Compound	Space group	Functional	Remark	Result	measured
potassium lithium copper iodide KLi$_2$CuI$_4$	#121	r2SCAN+rVV10	-	calculated min. direct gap 3.16 eV; calculated E$_{gap}$ with SO coupling 3.05 eV	-
lithium silver mercury chloride LiAgHgCl$_4$	#74	r²SCAN	-	calculated min. direct gap 1.47 eV; calculated E$_{gap}$ with SO coupling 1.44 eV	-
K3VO2(SO4)2	P21	HSE	-	calculated min. direct gap 5.26 eV; calculated E$_{gap}$ with SO coupling 5.25 eV	-
Ag$_2$(O$_2$)F$_3$	#2	HSE	-	calculated min. direct gap 0.33 eV	-
indium niobium fluoride InNbF$_6$	#148	HSE	-	calculated min. direct gap 3.81 eV; calculated E$_{gap}$ with SO coupling 3.77 eV	-
RhVSe4	Cm	HSE	-	calculated min. direct gap 0.38 eV; calculated E$_{gap}$ with SO coupling 0.09 eV; calculated smallest same-k valence-to-conduction gap with SOC 0.32 eV	-
barium neptunium vanadium oxide BaNpVO$_6$	#149	r²SCAN	-	calculated min. direct gap 0.74 eV; calculated E$_{gap}$ with SO coupling 0.42 eV	-
SiO2	Ibam	HSE	-	calculated min. direct gap 7.82 eV; calculated E$_{gap}$ with SO coupling 7.62 eV	SiO2 (P42/mnm): optical gap 8.75 eV (single crystal, 290 K, optical absorption threshold); SiO2 (quartz, P3121): band gap 9.0 eV (approximate)
Mn2InCr3Se8	R-3m	r²SCAN	-	calculated min. direct gap 0.99 eV	-
potassium protactinium titanium telluride K$_2$PaTiTe$_4$	#10	HSE	-	calculated min. direct gap 0.92 eV	-
yttrium zirconium sulfide Y$_2$ZrS$_5$	#62	HSE	-	calculated min. direct gap 2.06 eV; calculated E$_{gap}$ with SO coupling 2.05 eV	-
Li2YPO	P4/mmm	r²SCAN	-	calculated min. direct gap 0.29 eV	-
sodium tetratungstate	#12	HSE	-	calculated min. direct gap 3.34 eV; calculated E$_{gap}$ with SO coupling 2.54 eV; calculated smallest same-k valence-to-conduction gap with SOC 3.33 eV	Na2W4O13 (P-1): band gap 3.1 eV
potassium bismuth scandium selenide K$_3$Bi$_2$ScSe$_6$	#12	HSE	-	calculated min. direct gap 2.38 eV; calculated E$_{gap}$ with SO coupling 1.72 eV; calculated smallest same-k valence-to-conduction gap with SOC 1.82 eV	-
C12H20N4O12P4	P-1	HSE	-	calculated min. direct gap 5.06 eV; calculated E$_{gap}$ with SO coupling 4.93 eV	-
CsCdBr3	P63/mmc	HSE	-	calculated min. direct gap 4.12 eV; calculated E$_{gap}$ with SO coupling 3.98 eV; calculated smallest same-k valence-to-conduction gap with SOC 3.98 eV	optical gap 4.1 eV (experimental value quoted from earlier work)
cesium lithium iron oxide Cs$_2$Li$_3$FeO$_4$	#72	HSE	-	calculated min. direct gap 3.90 eV	-
neodymium ferroborate	#155	HSE	4f levels left out	calculated min. direct gap 3.74 eV	-
Ba4BiSbO	Cmcm	r2SCAN+rVV10	-	calculated min. direct gap 0.87 eV; calculated E$_{gap}$ with SO coupling 0.48 eV	-
cesium iron gallium sulfide Cs$_2$FeGaS$_4$	#5	HSE	-	calculated min. direct gap 2.97 eV	-
rubidium manganese bromide RbMn$_2$Br$_6$	#12	HSE	-	calculated min. direct gap 0.74 eV	-
rubidium potassium fluoride RbKF$_6$	#12	HSE	-	calculated min. direct gap 2.77 eV	-
potassium lead actinium oxide KPbAcO$_3$	#11	r2SCAN+rVV10	-	calculated min. direct gap 2.60 eV; calculated E$_{gap}$ with SO coupling 2.22 eV	-
Ag$_2$Mn$_2$GeS$_6$	#12	HSE	-	calculated min. direct gap 1.00 eV	-
Ni2ScGeO6	P1	HSE	-	calculated min. direct gap 2.20 eV	-
Fr2NpO2Br4	P21/c	HSE	-	calculated min. direct gap 2.77 eV	-
potassium lithium manganese bromide KLi$_2$MnBr$_6$	#2	HSE	-	calculated min. direct gap 1.32 eV	-
NaCaBr$_2$Cl	#63	HSE	-	calculated min. direct gap 5.55 eV; calculated E$_{gap}$ with SO coupling 5.49 eV	-
cadmium palladium neptunium oxide CdPdNpO$_6$	#163	HSE	-	calculated min. direct gap 2.80 eV	-
K2Bi2O5	P1	HSE	-	calculated min. direct gap 3.55 eV; calculated E$_{gap}$ with SO coupling 3.24 eV; calculated smallest same-k valence-to-conduction gap with SOC 3.47 eV	-
MgMn4S6	P-1	HSE	-	calculated min. direct gap 0.47 eV	-
BaCo(SeO4)2	R-3	GW (G₀W₀@r2SCAN)	-	calculated min. direct gap 4.20 eV; calculated E$_{gap}$ with SO coupling 4.00 eV; magnitude of the valence-band-edge exchange splitting 1.13 eV; abs(E$_{CBM}$↑ − E$_{CBM}$↓) 0.11 eV; Z(VBM) 0.70; quasiparticle weight at the conduction band minimum 0.82	-